HSE03 run on ScPb2NbO6 in No. 25, -0.8% uniaxial strain along [010] finished: calculated smallest direct gap = 3.270 eV; vs expt.: unstrained ScPb2NbO6 (alloy, Pm-3m): band gap = 3.2 eV (optical absorption edge)
WC run on SnSi7 in No. 6, -1.5% biaxial strain in the (001) plane (remark: doubtful: the gap is so narrow that the bands may be crossed or inverted) finished: calculated smallest direct gap = 0.162 eV
HSE06@PBE run on InGa2N3 in P3m1, -2.4% uniaxial strain along [1-100] finished: calculated smallest direct gap = 1.460 eV
HSE06+D3(BJ) run on 2H-tin disulfide finished: calculated smallest direct gap = 2.671 eV; vs expt.: smallest direct gap = 2.88 eV (CdI2 type (C6), direct transition, optical absorption)
GLLB-SC run on Pb3GeTe4 in Cm, at 3 GPa finished: calculated smallest direct gap = 1.068 eV
r2SCAN+D3(BJ) run on TeBr2 (tellurium dibromide) in No. 136, at 1 GPa finished: calculated smallest direct gap = 1.030 eV
LDA run on HfSSe, sheet, +1.6% biaxial strain in its plane finished: calculated smallest direct gap = 0.722 eV
r2SCAN run on SnGe5Se6 in Pm, +1% biaxial strain in the (001) plane finished: calculated smallest direct gap = 0.179 eV
rev-vdW-DF2 run on SnGeS2 in Pmn21, +4.5% shear strain between [001] and [010] finished: calculated smallest direct gap = 1.094 eV
HSE06@PBE run on Ga2AlSb3 in No. 156 finished: calculated smallest direct gap = 0.894 eV
HSE06@PBE run on Na2SnWO6 in No. 148, +0.75% biaxial strain in the (0001) plane finished: calculated smallest direct gap = 4.818 eV
SCAN run on LaTeCl in No. 129, -1.2% uniaxial strain along [110] finished: calculated smallest direct gap = 0.959 eV
r2SCAN run on Cs3LuBr6 in No. 225, at 1.5 GPa finished: calculated smallest direct gap = 4.947 eV
PBE run on YSc2In2N5 in No. 160, +1.5% uniaxial strain along [1-100], other dimensions held finished: calculated smallest direct gap = 1.147 eV
PBEsol run on CsBrF in No. 139, -1.5% biaxial strain in the (001) plane finished: calculated smallest direct gap = 2.601 eV
HSE06@PBE run on NaPt2S3 in No. 166 finished: calculated smallest direct gap = 1.876 eV
PBE0@PBE run on corundum-type In2O3 in R-3c, +1% biaxial strain in the (0001) plane finished: calculated smallest direct gap = 3.045 eV; vs expt.: unstrained In2O3 (cubic bixbyite, Ia-3): band gap = 2.9 eV
GLLB-SC run on ZrSi2C3 in No. 186 finished: calculated smallest direct gap = 1.517 eV
HSEsol run on Y3Sc2InN6 in No. 10, +1.5% uniaxial strain along [100] finished: calculated smallest direct gap = 1.545 eV
PBE0@PBE run on In8P7As in No. 146, -1.2% uniaxial strain along [0001] (remark: doubtful: the step to a band edge, which was taken from another method's bands, may not hold here) finished: calculated smallest direct gap = 0.432 eV
PBE0@PBE run on Na2TaNbO6 in No. 146, +0.75% shear strain between [1-100] and [0001] finished: calculated smallest direct gap = 7.043 eV
PBE run on TlCl in Pm-3m finished: calculated smallest direct gap = 2.194 eV; vs expt.: smallest direct gap = 3.41 eV (CsCl structure, 4.2 K, X6+ to X6-)
HSE06@PBE run on Pb2SnS4 in Ama2 finished: calculated smallest direct gap = 2.550 eV
PBE0 run on TiSi3O8 in No. 12 finished: calculated smallest direct gap = 4.257 eV